First-principles data

PBEsol gives hcp Cd ((10-10)-plane biaxial strain: -4.5%, cell clamped out of plane) a lowest zone-center optical phonon frequency (negative if imaginary) of 46.05 1/cm. PBE gives NaAuTe in P63/mmc (-0.5% uniaxial strain along [0001]) a lowest zone-center optical phonon frequency (negative if imaginary) of 10.34 1/cm. PBE predicts that the manganese iron tin nitride Mn3Fe3Sn2N2 in P-4m2, #115 has a cell volume per atom of 12.0 Å³ per atom. PBEsol gives MnFePtNi9 in P4mm (+1.5% shear strain between [001] and [110]) an avg. NN distance rNN of 2.460 Å, a minimum distance from Mn to its nearest neighbors of 2.468 Å and a maximum distance from Mn to its first-shell neighbors of 2.508 Å. PET-OMat-S+D3(BJ) (machine-learned potential) predicts that CaMgAsI in Pmm2, #25 (ε_biax = +2% in the (001) plane) has a cell volume per atom of 35.9 Å³ per atom. LDA predicts that L12 PdCu3 (starting from the Pm-3m structure) (remark: doubtful) has an average vF of 6.610 10⁵ m/s. PBEsol predicts that β-CuPd (ε_biax = -2% in the (001) plane) has a lowest zone-center optical phonon frequency (negative if imaginary) of 219.2 1/cm. PBE gives the zirconium ruthenium nitride ZrRu2N3 in I4/mmm, #139 (constrained to the ZrNb2N3 lattice) a DOS near EF (about ±0.2 eV) of 0.593 states/eV per atom, a spin polarisation of the electronic states near the Fermi level of -27.82 % and a largest atomic spin magnetic moment of 0.461 μB. PBEsol gives L10 CoPt in P4/mmm, #123 (remark: without LO-TO splitting) a top zone-centre optical mode of 224 1/cm. PBEsol predicts that the strontium aluminum titanium oxide SrAl2TiO6 in R32, #155 (5 GPa) has a cell volume per atom of 9.7 Å³ per atom. rSCAN predicts that Ni2CuSn in Fm-3m has a calculated bandgap of 0.00 eV. PBE+D3 predicts that rock-salt LiCl in Fm-3m has an average high-frequency dielectric constant of 2.999, a directionally averaged long-wavelength refractive index of 1.732 and a birefringence (ne − no) of 0.000. When it is measured, the electronic permittivity is 2.78 and the refractive index is 1.662 (NaCl type, at 589 nm, 291 K). r²SCAN predicts that TaNbRe2 in P2/m (remark: doubtful: it includes the strain energy of another functional's geometry) has an enthalpy of formation of -0.23 eV/atom. PBEsol gives the tantalum lead selenide TaPbSe2 in P-6m2, #187 a basal-plane ρλ of 13.84 10⁻¹⁶ Ω m² and a c-axis resistivity–mean free path product of 54.20 10⁻¹⁶ Ω m². GFN1-xTB (tight binding) predicts that ordered Sn0.3Ge0.3Si0.4 in Imm2, #44 (-0.75% [010] uniaxial strain) has a cell volume per atom of 25.5 Å³ per atom. PBEsol gives a sheet of PbMnCl2I2 a hole effective mass mh* harmonically averaged over directions of 1.910 m0 and a largest atomic spin magnetic moment of 4.406 μB. LDA gives the niobium nickel silicide NbNiSi in F-43m, #216 (4.5 GPa) (remark: without LO-TO splitting) a top zone-centre optical mode of 327 1/cm. PBEsol gives rutile NiF2 in P42/mnm (-0.8% biaxial strain in the (001) plane) (remark: without LO-TO splitting) a top zone-centre optical mode of 500 1/cm. PBE+U predicts that the gadolinium gold boride GdAu4B in P6/mmm, #191 has a magnetic moment per atom of 1.26 μB per atom. LDA gives CoNiSi2 in P21 a DOS near EF (about ±0.2 eV) of 0.416 states/eV per atom. SevenNet-0 (machine-learned potential) gives the tantalum niobium titanium nitride TaNbTiN3 in Amm2, #38 a G_Hill of 146.0 GPa, a Young's modulus (Voigt–Reuss–Hill average) of 378.9 GPa, a VRH Poisson's ratio of 0.298, a speed of sound (longitudinal, polycrystalline) of 7.349 km s⁻¹, a S-wave velocity of the polycrystalline material of 3.943 km s⁻¹ and a Debye temperature derived from elastic moduli of 594.5 K. Experiment gives TaNbTiN3 (alloy, Fm-3m) a Debye temperature of 673 K (calorimetric, T^3 term of low-temperature heat capacity). rev-vdW-DF2 gives the titanium platinum palladium silicide Ti2PtPdSi4 in Pm, #6 (remark: doubtful: it includes the strain energy of another functional's geometry) an enthalpy of formation of -0.45 eV/atom. rev-vdW-DF2 predicts that Ge2SSe in Pmc21 (+3% biaxial strain in the (001) plane) has a cell length a of 3.900 Å, a cell parameter along the b axis of 4.482 Å, a lattice parameter c of 10.62 Å, a ρ of 4.583 g/cm^3, an avg. NN distance rNN of 2.497 Å and a minimum distance from S to its nearest neighbors of 2.428 Å. HSE06@PBE predicts that B6Sb in R-3m has a calculated bandgap of 2.84 eV.